First-principles data

| Crystal | Space group | Case | Method | Calculated band-gap energy [eV] | experiment |
|---|---|---|---|---|---|
| ZrSiGeO6 | P2 | - | r2SCAN+rVV10 | 4.86 | - |
| Ti2Hf | - | thin film exposing the (100) face, roughly 7 Å in thickness, a {111} face of the cubic parent, outermost titanium substituted with niobium | DFT (PBE) | 0.00 | - |
| SiS2 | P21/c | sheet, 1 layer | HSE06@PBE | 4.39 | - |
| TaTe2 (tantalum ditelluride) | P63/mmc, No. 194 | - | rSCAN | 0.00 | TaTe2 (C2/m): band gap = 0 eV (metallic, no gap) |